DFT results

Experimentally, Mo0.5W0.5S2 (alloy, P63/mmc) has a band gap of 1.4 eV (photoluminescence at ambient conditions). At the PBE0@PBE level, ordered Mo0.5W0.5S2 (P-6m2, No. 187) shows a calculated E_g of 1.95 eV.
Experiment gives GaN (P63mc) a band gap of 3.4 eV (bulk). At the HSE06@PBE level, gallium nitride shows a calculated E_g of 3.20 eV.